We ran PBEsol+DMFT on substitutional Si on the Ni site (SiNi) in trirutile-type NiO₆Ta₂ (substituted fraction x = 1/4) and found that its largest paramagnetic-state d-shell local moment at long times is 1.853 μ_B and its maximum instantaneous local moment of a d shell is 1.901 μ_B.
When the neutral Al vacancy (VAl) (site 1 of 2) in orthorhombic ordered Ga₀.₅Al₀.₅Sb (C222, orthorhombic) (relative to the pure elements, supercell of 24 atoms) is calculated with PET-OMat-S (machine-learned potential), the formation enthalpy is 2.16 eV.
We ran EV93 on a neutral Sc antisite on the Cu site (ScCu) in orthorhombic Cu₂NiSc₃ (Cmmm, orthorhombic) (supercell size: 24 atoms) and found that its near-Fermi-level density of states (DOS, window half-width ≈ 0.4 eV) is 0.838 states/eV per atom.
When the (100) surface of VPd2 (Immm) (9.4 Å film) is calculated with HSE06, the computed band gap Eg is 0.00 eV.
We ran r2SCAN on substitutional S on the Se site (SSe) in tetragonal Ag₂Ba₂NiO₂Se₂ (I4/mmm, tetragonal) (substituted fraction x = 1/8) (remark: doubtful: the cells may be in different spin or electronic states, so their differences needn't come from the stated change) and found that its net spin magnetisation per cell is 6 μ_B.
We ran r2SCAN on HfSi2 (C2/c) and found that its lattice constant a is 3.657 Å, its b is 14.59 Å and its length of lattice vector c is 3.641 Å.
We ran LDA on the (0001) surface of rhombohedral BiO₃Y (R3̄, rhombohedral) (film thickness 9.8 Å) and found that its computed Eg (direct) is 2.687 eV. When BiO3Y (defective fluorite-type cubic, Fm-3m) is measured, the smallest direct gap is 3.6 eV (film, spectroscopic ellipsometry and optical transmission).
When substitutional Cu on the Mg site (CuMg) in chalcopyrite As₂MgSi (I4̄2d, tetragonal) (substituted fraction x = 1/16) is calculated with HSE06 (remark: doubtful: it includes the strain energy of another functional's geometry), the substitution energy E_sub is 1.89 eV.
We ran WC on the (100) surface of Sr2Sb (I4/mmm) (12.4 Å film) (remark: doubtful: it includes the strain energy of another functional's geometry) and found that its γ_surf is 0.67 J/m².
We ran PBEsol on a nanosheet of BrHHfS (remark: doubtful) and found that its E_vac − E_CBM is 4.25 eV.
We ran r2SCAN on hexagonal CoLa (P6₃/mmc, hexagonal) and found that its near-Fermi-level density of states (DOS, window half-width ≈ 0.4 eV) is 0.600 states/eV per atom, its spin polarization near the Fermi level is 11.32 % and its highest spin magnetic moment among all atomic sites is 1.062 μ_B.
When a neutral Pd antisite on the Sb site (PdSb) (5-fold site) in tetragonal ordered LaPd₂Sb₁.₅As₀.₅ (P4̄m2, tetragonal) (supercell size: 30 atoms) is calculated with HISS, the near-Fermi-level density of states (DOS, window half-width ≈ 0.4 eV) is 0.342 states/eV per atom.